| Crystal | Space group | System | Theory | Remark | Result | expt. |
|---|---|---|---|---|---|---|
| Ba2RuCdN | P4/mmm, no. 123 | - | HSE | - | K_0 57 GPa | - |
| Ga2Al2NP3 | P3m1, no. 156 | +1.5% uniaxial strain parallel to [0001] | HSE | - | a-axis length 3.661 Å; lattice constant c 12.31 Å; mass per unit volume 3.488 g/cm3; mean NN distance 2.200 Å; shortest center-to-vertex distance in the P coordination polyhedron 2.298 Å; distance from phosphorus to the furthest atom in its first coordination sphere 2.390 Å | - |
| InAl5As5Sb | Cm, no. 8 | - | MACE-MPA-0 (machine-learned potential) | - | Debye temperature derived from elastic moduli 303.2 K | - |
| SrRh6Sn3Bi | P-6m2, no. 187 | - | PET-OMAD-S (machine-learned potential) | without LO-TO splitting | ω_max(Γ) 215 cm^-1 | - |
| Mn2CoZnC | P4/mmm, no. 123 | - | GGA-PBEsol | - | Poisson's ratio (Voigt–Reuss–Hill average) 0.389; v_L (polycrystal) 5.923 km/s; transverse elastic wave velocity in the polycrystal 2.522 km/s; Debye temperature derived from elastic moduli 385.2 K | - |
| La4Au3Ga | Pmm2, no. 25 | - | GGA-PBEsol | - | lowest Γ-point phonon frequency excluding acoustic modes (imaginary reported as negative) 14.65 cm^-1 | - |
| Ti3GaC | Pm-3m, no. 221 | - | PET-OMat-S (machine-learned potential) | - | mean atomic volume 14.4 Å^3/atom | - |
| BaCo2Si | P6_3/mmc, no. 194 | (0001)-plane biaxial strain: -3.6% | r²SCAN | doubtful | orbital part of the moment on the most strongly magnetic element 0.047 μ_B; energy difference ΔE with respect to the unstrained lattice 50.77 meV per atom; avg. in-plane stress (+ = tension) -11.14 GPa | - |
| C4H9NO4Se | Pc, no. 7 | P = 2 GPa | rVV10 | - | hole effective mass m_h* harmonically averaged over directions 1.709 m_0 | - |
| AlRuNi2C | P4/mmm, no. 123 | - | r²SCAN | - | mass per unit volume 7.633 g/cm3; mean NN distance 2.057 Å; a-axis length 3.764 Å; lattice constant c 3.954 Å; mean distance between the ruthenium site and the 2 closest atoms 1.977 Å | - |
| Hg2Mg3S4Se | R3m, no. 160 | under +4.5% shear between [11-20] and [0001] | WC | - | hole effective mass m_h* harmonically averaged over directions 0.278 m_0; energy difference ΔE with respect to the unstrained lattice 1.836 meV per atom; σ_shear 0.531 GPa | - |
| zircon-type YbAsO4 | - | - | GGA-PBEsol | 4f levels left out | hole effective mass m_h* harmonically averaged over directions 2.686 m_0 | - |
| RuPt | P4/mmm, no. 123 | - | HSE | - | mean atomic volume 14.2 Å^3/atom | - |
| Co6LiZnGa4 | I4/mmm, no. 139 | +1% equibiaxial strain in (100), other strain components zero | r²SCAN | - | N(E) within ~0.4 eV of E_F 0.667 states/eV per atom; energy difference ΔE with respect to the unstrained lattice 2.900 meV per atom; avg. in-plane stress (+ = tension) 3.932 GPa | - |
| La2IrO5 | I4/m, no. 87 | +1.6% equibiaxial strain in (100), other strain components zero | r²SCAN | - | mean NN distance 2.115 Å; shortest center-to-vertex distance in the Ir coordination polyhedron 1.935 Å; distance from iridium to the furthest atom in its first coordination sphere 1.941 Å | - |
| BaNb2O6 | Pmma, no. 51 | (010)-plane biaxial strain: -0.8% | LDA | - | calculated E_gap 1.77 eV | unstrained BaNb2O6 (C2221): band gap = 3.84 eV (powder, diffuse reflectance) |